compound; symmetry; system; functional; remark; result; measured
VSn2; -; (0001)-oriented slab, thickness of about 7 Å, with substitution of the outermost Sn by Ge; WC; -; magnetization M 0.7 Bohr magnetons per atom; -
CaY6Se8; Fm-3m; S substituting for Se (5-fold site), 12.5% S; r2SCAN+SOC; -; density of states within about 0.4 eV of the Fermi energy 0.256 states/eV per atom; -
Sr3Nb4O12; Im-3, #204; W incorporated on the Nb sublattice (WNb), 1/8 substitution; DFT (PBEsol); -; density of states within about 0.4 eV of the Fermi energy 0.195 states/eV per atom; -
Rb2TiBrCl5; I4mm; -; DFT (PBEsol); -; "modulus of rigidity (Hill average) 7.30 GPa; E_VRH 18.67 GPa; frequency of the highest optical mode at Γ in the computed cell 333.3 1/cm; alloy formation enthalpy from the Fm-3m parent compounds Rb2TiBr6 and Rb2TiCl6 1.991 meV atom⁻¹; Hill-averaged Poisson ratio 0.279; vL (polycrystal) 2.734 km s⁻¹"; -
Cr3Ir; Immm; -; rMS-RPBEl; -; atomic volume 12 Å³/atom; Cr3Ir (Pm-3n): volume = 12.71 Å³/atom (diffraction)
(1 0 0) VWMoGe6 surface; Fmm2, #42; 4.6-Å-thick slab; WC; doubtful: it includes the strain energy of another functional's geometry; surface energy 1.7 J/m^2; -
ZnIn2Se2S2; Cmm2, #35; -; hybrid DFT (HSE06); -; formation energy per atom -0.7 eV/atom; -
Fr4Mg2SeS3; Cm, #8; -; hybrid DFT (HSE06); -; atomic volume 36 Å³/atom; -
AuAl; I4/mcm; (100) surface, 13.1 Å film; PBEsol+D3(BJ); -; density of states within about 0.2 eV of the Fermi energy 0.256 states/eV per atom; -
body-centered tetragonal NbO2; I4_1/a, #88; neutral Nb vacancy (VNb) (site 2 of 2), Nb-rich case, periodic cell with 48 atoms; DFT (PBEsol); doubtful: the cell isn't fully relaxed; energy of formation 2.7 eV; -
(1 1 0) ScHfAg surface; Pnma, #62; 8.5-Å-thick slab; DFT (r2SCAN); -; surface energy 1.6 J/m^2; -
FeCo4; P-6m2; Ni substituting for Fe, 25% Ni; DFT (PBEsol); -; "a-axis length 2.452 Å; c 20.01 Å; average nearest-neighbor distance at the 12-coordinate dopant site 2.452 Å; volume change per atom 0.586 %"; -
(11-20) CoO surface; P6_3mc, #186; 8.6-Å-thick slab; DFT (PBEsol); "not the ground state; doubtful: the result may have an error that comes from the set-up or the analysis"; surface energy 0.8 J/m^2; -
(10-10) Ni6Cu3Sn2Sb surface; P-3m1, #164; 3.6-Å-thick slab; DFT (r2SCAN); -; density of states within about 0.2 eV of the Fermi energy 0.622 states/eV per atom; -
Ga2AlAsSe3; Cm, #8; -; DFT (LDA); -; theoretical E_LUMO − E_HOMO 0.154 eV; -
Ca2LaY; P4mm, #99; -; DFT (PBEsol); -; "density of states within about 0.2 eV of the Fermi energy 1.343 states/eV per atom; mean magnitude of the group velocity on the Fermi surface 1.930 10⁵ m/s; modulus of rigidity (Hill average) 13.66 GPa; E_VRH 34.63 GPa; c11 48.52 GPa; c12 5.27 GPa"; -
YC3O6H3; R3m; Br substituting for O (2-fold site), 1 in 12; LAK; -; "net spin magnetisation per cell 1 Bohr magnetons; maximum local spin moment 0.389 Bohr magnetons"; -
ramsdellite TiO2; Pnma, #62; Cr incorporated on the Ti sublattice (CrTi), 1/8 substitution; DFT (PBEsol); -; substitution energy E_sub 4.0 eV; -
(1 0 0) Mg4NiO5 surface; C2/m, #12; 12.8-Å-thick slab; HISS; -; magnetization M 0.2 Bohr magnetons per atom; -
Mg2CdSc3Ta3; Fmm2, #42; -; DFT (PBEsol); doubtful: the average over energy may be far from the value at the Fermi level itself, and can even change the other way; density of states within about 0.4 eV of the Fermi energy 0.686 states/eV per atom; -
TiTaSi; I4/mmm; -; DFT (r2SCAN); -; "a-axis length 3.759 Å; c 14.05 Å; ρ_calc 8.592 g/cm³; mean distance to the closest neighbouring atom 2.609 Å; mean bond length at the Ti site for 5-fold coordination 2.680 Å"; -
BaPdGa; -; (110) film, about 10 Å thick (on the ordered crystal's own axes), with La for the outermost Ba; DFT (r2SCAN); -; work function φ 2.6 eV; -
Sc5Ge3; P6_3/mcm, #193; Au incorporated on the Sc sublattice (AuSc) (8-fold site), 1/20 substitution; hybrid DFT (HSE06); -; density of states within about 0.4 eV of the Fermi energy 0.380 states/eV per atom; -
PbSnSe2; P-1, #2; P incorporated on the Se sublattice (PSe) (next to 2 Pb and 4 Sn), 1/12 substitution; PET-MAD-S 1.6 (machine-learned potential); -; substitution energy E_sub 1.1 eV; -